With PET-OMat-S (machine-learned potential), we obtain for Ba2CoKN (space group P4/mmm, no. 123) an elastic stiffness coefficient c44 of 20.99 GPa, a νH of 0.217, a polycrystalline longitudinal sound velocity of 3.855 km/s, a shear sound speed (polycrystalline) of 2.316 km/s and a Debye temperature ΘD from the average sound velocity of 252.2 K.

Calculations on FePtPd3Ni3 (space group Pmm2, no. 25) with EAM (force field) yield a Voigt–Reuss–Hill shear modulus of 53.49 GPa, an E_Hill of 145.2 GPa, a νH of 0.357, a polycrystalline longitudinal sound velocity of 4.494 km/s, a shear sound speed (polycrystalline) of 2.117 km/s and a Debye temperature ΘD from the average sound velocity of 301.8 K.

With r²SCAN, we obtain for YCrPt6 (space group P4/mmm) a V/N of 16.0 Å³ per atom.

Calculations on Pt12CoNi2 (space group I4/m) with SevenNet-0 (machine-learned potential) yield a heat of formation of -0.02 eV per atom.

With HSE06, we obtain for CoMnF6 (space group R-3, no. 148) a theoretical energy gap of 2.11 eV.

Calculations on BaSr2CaTe4 (space group P2/m, no. 10) with r²SCAN yield a heat of formation of -2.00 eV per atom.

With r2SCAN+rVV10, we obtain for Rh2B3 (space group P63/mmc) a heat of formation of -0.15 eV per atom.

Calculations on PbTe (space group I4/mmm, no. 139) with r2SCAN+rVV10 yield a theoretical energy gap of 0.16 eV. Experiment gives PbTe (phase not stated) a band gap of 0.32 eV (300 K, conduction band minimum at L).

With LDA, we obtain for Na2CrO4 (space group R-3, no. 148) (-0.5% (0001) biaxial strain) a strain energy of 0.204 meV/atom and an average in-plane normal stress (+ tensile, − compressive) of -0.453 GPa.

Calculations on orthorhombic BaSiO3 with HSE06+BSE yield a refractive index at 589 nm including excitonic effects of 1.780. As measured, it has a refractive index of 1.67.

Calculations on Cr3Fe (space group Cmcm, no. 63) (-1.6% (001) biaxial strain) with PET-OMat-S (machine-learned potential) yield a strain energy of 6.719 meV/atom and an average in-plane normal stress (+ tensile, − compressive) of -6.054 GPa.

Calculations on In2Ga2P3As (space group Pm, no. 6) with r2SCAN+rVV10 yield a hole effective mass mh* harmonically averaged over directions of 0.170 m0.

With PBEsol+DMFT, we obtain for MnPtTe (space group R3m) a largest paramagnetic-state d-shell local moment at long times of 4.171 μB and a highest instantaneous on-site magnetic moment of the d electrons of 4.231 μB.

Calculations on TiCrNb2C4 (space group C2/m, no. 12) with MACE-MPA-0 (machine-learned potential) yield a heat of formation of -0.47 eV per atom.

With vdW-DF, we obtain for ReSnTeS2Se (space group Cm, no. 8) (-3% (010) biaxial strain) an electronic DOS in a window of about ±0.4 eV centered on the Fermi energy of 0.407 states/eV per atom.

With HSE06, we obtain for Ti2TaNbNi2Ga10 (space group I4/mmm, no. 139) (lattice parameters set to Ti2TaNbNi2Al10 values) an electronic DOS in a window of about ±0.4 eV centered on the Fermi energy of 0.504 states/eV per atom.

With r²SCAN, we obtain for TiPd2Ag4 (space group C2/m, no. 12) (under uniaxial strain of +1% in the [010] direction) a unit-cell edge length a of 9.509 Å, a unit-cell parameter b of 3.763 Å, a unit-cell edge length c of 6.430 Å, a theoretical density of 10.05 g/cm3, an avg. NN distance rNN of 2.720 Å and a shortest center-to-vertex distance in the Pd coordination polyhedron of 2.660 Å.

Calculations on monoclinic ferrocene (C10H10Fe) (P = 4 GPa) with rVV10 yield a V/N of 7.5 Å³ per atom.

Calculations on UPtGa5 (space group P4/mmm, no. 123) with PBEsol (remark: not the ground state) yield an electronic DOS in a window of about ±0.2 eV centered on the Fermi energy of 0.909 states/eV per atom and a spin polarization P close to the Fermi level of 57.56 %.

With B3PW91, we obtain for TlMnF3 (space group Pm-3m, no. 221) a theoretical energy gap of 4.51 eV.

With rVV10, we obtain for C7H11NO4 (space group P2_1, no. 4) (P = 4 GPa) a V/N of 6.9 Å³ per atom. In experiments on C7H11NO4 (P21) at ambient pressure, the volume is 8.09 Å³/atom (100 K, diffraction).

Calculations on ScAl2Ga2N5 (space group I-4m2, no. 119) (ordered Imm2 structure with 0% unlike-atom pairs) with r²SCAN yield an E − E(Imm2 order, 40% unlike pairs) of 0.745 meV/atom.

Calculations on CdGa2 (space group I4/mmm, no. 139) with HSE06 (remark: doubtful: it relaxed to a cell whose proportions differ from the given one's by over 8%) yield a V/N of 20.0 Å³ per atom.

Calculations on BeCd5S4Te2 (space group P3m1, no. 156) with PET-MAD-S 1.6 (machine-learned potential) yield a heat of formation of -0.72 eV per atom.

With HSE06, we obtain for Ti3Pt4Bi4 (space group I-42m, no. 121) (-1% (100) biaxial strain) a V/N of 22.3 Å³ per atom.

Calculations on Au3Cu2 (space group R-3m, no. 166) with SevenNet-l3i5 (machine-learned potential) yield an elastic stiffness coefficient c44 of 17.52 GPa, a νH of 0.433, a polycrystalline longitudinal sound velocity of 3.246 km/s, a shear sound speed (polycrystalline) of 1.118 km/s and a Debye temperature ΘD from the average sound velocity of 150.5 K.

With HSE06, we obtain for Ba4Zn2PNAs2 (space group Pm, no. 6) (-1.5% (001) biaxial strain, out-of-plane dimension fixed) a theoretical energy gap of 1.10 eV.

With HSE06, we obtain for MnReIr8 (space group P4/m, no. 83) (↑↑↓ spin order) (remark: doubtful) an E − E(FM start) of 8.395 meV per Mn atom.

With TM, we obtain for Sr3PbO4 (space group Pm-3m, no. 221) a V/N of 17.3 Å³ per atom.

Calculations on Y2SnTe4 (space group P-1, no. 2) (ordered C2/m structure) with PET-OMAD-S (machine-learned potential) yield a V/N of 34.2 Å³ per atom.

With r²SCAN, we obtain for Bi2WO6 (space group Aea2, no. 41) (-3% (001) biaxial strain) a V/N of 13.3 Å³ per atom. As measured, unstrained Bi2WO6 (Pca21) has a volume of 13.53 Å³/atom (296 K, diffraction).

Calculations on MgZn2Cl6 (space group C2/m) (-2.25% biaxial strain in the (001) plane, other dimensions held) with r2SCAN+rVV10 (remark: doubtful) yield a hole effective mass mh* harmonically averaged over directions of 1.094 m0.